ordered Mg2Ge0.5Si0.5O4 [P3m1, no. 156], neutral oxygen-site vacancy (VO) (site 3 of 4), 28-atom supercell, referenced to the pure elements; MACE-MPA-0 (machine-learned potential); ΔE_f: 6.7 eV
CdTeMoO6 [P-421m, no. 113], 2D sheet, 1-layer slab; DFT (LDA); VBM depth below vacuum: 8.4 eV
NiCu2 [Immm, no. 71]; DFT-PBEsol (remark: doubtful); electronic density of states near the Fermi level (within about 0.4 eV): 0.784 states/eV per atom
Sc2GaAlO6 [R3], neutral Sc vacancy (site 2 of 2), 40-atom cell, from the pure elements; DFT-PBE (remark: doubtful: it includes the strain energy of another functional's geometry); ΔE_f: 12.4 eV
Ti2GeSi3 [C222], Ga substituting for Si (site 1 of 3), 16.7% Ga; WC; electronic density of states near the Fermi level (within about 0.4 eV): 0.453 states/eV per atom
ordered YIn0.5Ga0.5AlN3 [P1, no. 1], titanium incorporated on the yttrium sublattice (TiY) (site 1 of 2), Ti doping level: 16.7%; HSE03; theoretical widest gap in the density of states around E_F: 2.881 eV; theoretical electronic gap between occupied and empty levels: 0.083 eV; net spin magnetisation per cell: 1 Bohr magnetons; maximum local spin moment: 0.608 Bohr magnetons
Zr3TaC4 [R-3m, no. 166]; DFT-PBE; electronic density of states near the Fermi level (within about 0.4 eV): 0.227 states/eV per atom
La4N2S3 [Pnnm, no. 58], (100) face, 13.6-Å-thick slab; DFT-PBE; VBM depth below vacuum: 3.0 eV
L12 LiAu3; DFT-PBE; average Fermi velocity: 8.219 10⁵ m/s
ScInN2 [R-3m], neutral N vacancy (next to 3 In and 3 Sc), 32-atom cell, from the pure elements; WC (remark: doubtful: it includes the strain energy of another functional's geometry); ΔE_f: 2.9 eV
CoNi2Cu2 [I4/mmm, no. 139]; DFT-PBEsol; a-axis length: 2.449 Å; lattice parameter c: 17.95 Å; density: 9.362 g/cm^3; nearest-neighbor distance averaged over all atoms: 2.440 Å; separation of the closest pair of atoms: 2.427 Å
ordered Hf0.5Zr0.5O2 [C2/m, no. 12], 2D sheet, 2-layer slab; HSE06@PBE; theoretical energy band gap: 6.3 eV
PbSnO2 [P21/m, no. 11], 2D sheet, 1-layer slab; DFT-PBEsol; VBM depth below vacuum: 4.5 eV
Janus SnSSe, 2D sheet, 4-layer slab; DFT (LDA); cleaving energy: 0.2 J/m2
SrPbGe2O6 [P4/mmm]; DFT-PBEsol; average volume per atom: 11 Å³/atom
InGa2Sb3 [I-4m2, no. 119], (100) face, 4.4-Å-thick slab; hybrid DFT (HSE06); VBM depth below vacuum: 5.1 eV
Ni3FePd5Co3 [P31m, no. 157]; EAM (force field); modulus of rigidity (Hill average): 47.98 GPa; polycrystalline Young's modulus (Hill): 130.8 GPa; maximum zone-centre phonon frequency ω_max of the modelled cell: 260.6 cm^-1; alloy formation enthalpy from the P-6m2 parent compounds NiFe2Co and NiPd2Co: -9.449 meV per atom
Li2VAlO4 [Pmmn, no. 59], (100) face, 8.1-Å-thick slab; DFT-PBEsol; VBM depth below vacuum: 2.5 eV
TiPtSi2 [Pm, no. 6], neutral silicon-on-platinum antisite defect (SiPt) (next to 6 Si and 4 Ti), 32 atoms per supercell; DFT (r2SCAN); electronic density of states near the Fermi level (within about 0.4 eV): 0.531 states/eV per atom
WTe2, In substituting for W in a sheet, 14.3% In; DFT-PBE; theoretical widest gap in the density of states around E_F: 0.298 eV; theoretical electronic gap between occupied and empty levels: 0.000 eV
α-LiAlO2 [R-3m], (11-20) surface, 12.7 Å film; hybrid DFT (HSE06); theoretical energy band gap: 5.1 eV
EuMnO2 [R-3m, no. 166]; PET-OMat-S (machine-learned potential) (remark: not the ground state); modulus of rigidity (Hill average): 42.24 GPa; polycrystalline Young's modulus (Hill): 112.3 GPa; elastic stiffness c11: 166.6 GPa; elastic stiffness c12: 88.64 GPa; elastic stiffness c13: 73.74 GPa; elastic stiffness c33: 184.9 GPa
ordered Sn0.5Si0.5O2 [Pc, no. 7], nitrogen incorporated on the oxygen sublattice (NO) (site 3 of 4), N doping level: 12.5%; DFT-PBEsol; net spin magnetisation per cell: 1 Bohr magnetons; maximum local spin moment: 0.570 Bohr magnetons
Pt6CoIrSi8 [Cm, no. 8]; DFT-PBEsol; enthalpy of formation: -0.8 eV/atom
NaCl-type CsH; HSE06@PBE; theoretical energy band gap: 3.2 eV; vs lab value: band gap 4.4 eV (at zero pressure)
CdI2-type HfS2, 2D sheet, 2-layer slab; DFT-PBEsol; electron affinity χ: 5.4 eV
corundum-type In2O3 [R-3c], (0001) surface, 9.7 Å film; PBEsol+D3; electron affinity χ: 5.5 eV; vs lab value: In2O3 (Ia-3): electron affinity 4.45 eV
ordered GaTe0.5Se0.5 [P3m1, no. 156], neutral gallium-site vacancy (VGa) (site 1 of 8), 48 atoms per supercell; optB88-vdW (remark: doubtful: the moment doesn't fit the electron count, so bands are partly filled on this k-mesh); theoretical widest gap in the density of states around E_F: 0.349 eV; theoretical electronic gap between occupied and empty levels: 0.000 eV; vs lab value: GaTe0.5Se0.5 (alloy, monoclinic, C2/m): band gap 1.8 eV (nanostructure, photoluminescence)
K2PdCl6 [Fm-3m, no. 225], sulfur incorporated on the chlorine sublattice (SCl), S doping level: 16.7%; AM05; net spin magnetisation per cell: 1 Bohr magnetons; maximum local spin moment: 0.822 Bohr magnetons
CdI2-type MgI2; MACE-MPA-0+D3(BJ) (machine-learned potential); average volume per atom: 34 Å³/atom; vs lab value: volume 34.18 Å³/atom (150 K, diffraction)
rock-salt CaO [Fm-3m], (110) surface, 5.1 Å film; HSE06@PBE; VBM depth below vacuum: 4.5 eV
NbWCN [P3m1, no. 156], (11-20) face, 5.8-Å-thick slab; DFT (LDA); electronic density of states near the Fermi level (within about 0.2 eV): 0.632 states/eV per atom